{"compound": "Sc₂RuPt", "space_group": "P4/mmm", "system": "+1% biaxial strain parallel to (100)", "method": "SOGGA", "frequency of the lowest Γ-point optical mode (negative values denote imaginary frequencies) [cm-1]": 126.6}
{"compound": "MgGeAs₂", "space_group": "I-42d", "method": "r²SCAN", "C44 [GPa]": 42.06, "highest Γ-point phonon frequency of the simulation cell [cm-1]": 294.6, "Poisson's ratio (Voigt–Reuss–Hill average)": 0.290, "longitudinal wave velocity of the polycrystalline aggregate [km s⁻¹]": 4.891, "transverse acoustic velocity vT in polycrystalline form [km s⁻¹]": 2.662, "θD from elastic constants [K]": 303.8}
{"compound": "ordered Ti₀.₅Zr₀.₅VSi", "space_group": "I4mm", "method": "MACE-MPA-0 (machine-learned potential)", "frequency of the lowest Γ-point optical mode (negative values denote imaginary frequencies) [cm-1]": 141.5}
{"compound": "Be₄SO₃", "space_group": "Amm2", "system": "+1% biaxial strain parallel to (001)", "method": "r²SCAN", "longest Be–X distance (X = first-shell neighbor) [Å]": 1.806, "out-of-plane strain normal to (001) [%]": -0.534}
{"compound": "Ga₄NAs₂P", "space_group": "I-42m", "method": "HSE", "ΔEf [eV/atom]": -0.35}
{"compound": "Cs3Bi3Te2SSe3", "space_group": "Cm", "method": "PET-OMat-S (machine-learned potential)", "mean atomic volume [Å^3/atom]": 36.9}
{"compound": "orthorhombic WP", "system": "+1% [100] uniaxial strain", "experiment": "unstrained WP (Pnma): volume 14.39 Å³/atom (diffraction)", "method": "r²SCAN+SOC", "mean atomic volume [Å^3/atom]": 14.6}
{"compound": "In4SeS3", "space_group": "Cm", "system": "-0.5% biaxial strain in the (100) plane", "method": "rVV10", "elastic strain energy [meV/atom]": 0.349, "mean in-plane stress σ∥ (positive = tensile) [GPa]": -0.396}
{"compound": "AgSc2In", "space_group": "P4/mmm", "method": "LAK", "remark": "doubtful: it includes the strain energy of another functional's geometry", "ΔEf [eV/atom]": -0.31}
{"compound": "ordered In₀.₅Al₀.₅S", "space_group": "C2/c", "system": "in the unit cell of InAlSe₂", "method": "SG4", "remark": "without LO-TO splitting", "ω_max(Γ) [cm-1]": 460}
{"compound": "H₃OBr", "space_group": "R3m", "method": "DFT-LDA", "remark": "doubtful: it relaxed to a cell whose proportions differ from the given one's by over 8%", "calculated bandgap energy [eV]": 4.29}
{"compound": "ZrRuCoSi₂", "space_group": "I-4m2", "method": "SevenNet-0 (machine-learned potential)", "C44 [GPa]": 46.36, "Poisson's ratio (Voigt–Reuss–Hill average)": 0.374, "longitudinal wave velocity of the polycrystalline aggregate [km s⁻¹]": 5.932, "transverse acoustic velocity vT in polycrystalline form [km s⁻¹]": 2.661, "θD from elastic constants [K]": 364.9}
{"compound": "cubic BAs", "experiment": "a = 4.777 Å, density 5.22 g/cm³ (zincblende, 300 K)", "method": "r²SCAN", "lattice parameter a [Å]": 4.784, "mass per unit volume [g cm⁻³]": 5.201, "mean distance to the closest neighbouring atom [Å]": 2.071, "minimum first-shell distance around B [Å]": 2.071, "longest B–X distance (X = first-shell neighbor) [Å]": 2.071}
{"compound": "Rb2Na2HfTe4", "space_group": "C222", "method": "HISS", "mean atomic volume [Å^3/atom]": 43.8}
{"compound": "Li₂BaSnO₄", "space_group": "I-42m", "method": "r²SCAN", "frequency of the lowest Γ-point optical mode (negative values denote imaginary frequencies) [cm-1]": 131.0, "average high-frequency dielectric constant": 3.455, "mean long-wavelength refractive index": 1.859, "ne − no": 0.037}
{"compound": "Mg₂AgZn₂Hg", "space_group": "C2/m", "system": "+2.25% biaxial strain parallel to (001)", "method": "HISS", "mean atomic volume [Å^3/atom]": 19.2}